{"compound": "chromium trifluoride (CrF₃)", "space_group": "R-3c", "method": "r²SCAN", "formation energy [eV/atom]": -3.11, "measured": "formation enthalpy = -1159 kJ/mol, or -3.0031 eV/atom (hexagonal, 298 K)"}
{"compound": "Ba₂YbTaO₆", "space_group": "Fm-3m", "method": "r²SCAN0", "lattice constant a [Å]": 8.366, "measured": "a = 8.39 Å (diffraction)"}
{"compound": "2MC-Sb₅O₇I", "method": "optB88-vdW", "formation energy [eV/atom]": -1.34}
{"compound": "NdN", "space_group": "Fm-3m", "method": "r²SCANh", "volume [Å³/atom]": 17.1, "measured": "volume = 16.87 Å³/atom (diffraction)"}
{"compound": "NaSc(SeO₃)₂", "space_group": "Pnma", "method": "GGA-PBE", "theoretical least direct gap [eV]": 3.89, "measured": "optical gap = 5.5 eV (298 K, UV-vis diffuse reflectance)"}
{"compound": "rock-salt praseodymium arsenide", "method": "OFR2", "volume [Å³/atom]": 27.4, "measured": "volume = 26.96 Å³/atom (diffraction)"}
{"compound": "GdB6", "space_group": "Pm-3m", "method": "HSEsol", "formation energy [eV/atom]": -0.46}
{"compound": "marcasite iron ditelluride", "space_group": "Pnnm", "method": "r²SCAN+rVV10", "spin moment of Fe [μB]": 0.00}
{"compound": "tetragonal strontium dicarbide", "space_group": "I4/mmm", "method": "vdW-DF-cx", "lattice constant a [Å]": 4.059, "lattice constant c [Å]": 6.773, "measured": "a = 4.11 Å"}
{"compound": "boron carbide (B₄C)", "space_group": "Cm", "method": "HSEsol", "theoretical least direct gap [eV]": 4.08, "measured": "B4C (R-3m): band gap = 2.09 eV (boron carbide, exact stoichiometry not stated; later revised value)"}
{"compound": "HoMnO3", "space_group": "P63cm", "method": "r²SCAN+D3", "lattice constant a [Å]": 6.062, "lattice constant c [Å]": 11.393, "measured": "a = 6.136, c = 11.42 Å (hexagonal)"}
{"compound": "perovskite KMgF3", "space_group": "Pm-3m", "method": "r²SCAN", "isotropic shear modulus [GPa]": 51.5, "isotropic Young's modulus [GPa]": 127, "isotropic Poisson's ratio": 0.230, "elastic constant C11 [GPa]": 149, "elastic constant C12 [GPa]": 42.5, "elastic constant C13 [GPa]": 42.5, "measured": "shear modulus = 47 GPa (cubic perovskite), Poisson's ratio = 0.234 (perovskite, single crystal, 298 K, Hill average of single-crystal constants, ultrasonic pulse), C11 = 138 GPa, C12 = 44.1 GPa (298 K, ultrasonic pulse superposition)"}
{"compound": "delafossite copper(I) aluminate", "space_group": "R-3m", "method": "PBE0", "theoretical band gap [eV]": 4.24}
{"compound": "melilite-type dicalcium magnesium disilicate", "method": "vdW-DF3-opt2", "theoretical least direct gap [eV]": 4.96}
{"compound": "delafossite copper indium oxide", "method": "GGA-PBEsol", "remark": "the highest polar mode's", "TO phonon at Γ [cm⁻¹]": 617}
{"compound": "gamma-cuprous iodide", "space_group": "F-43m", "method": "BLYP", "volume [Å³/atom]": 30.5, "measured": "volume = 27.74 Å³/atom (diffraction)"}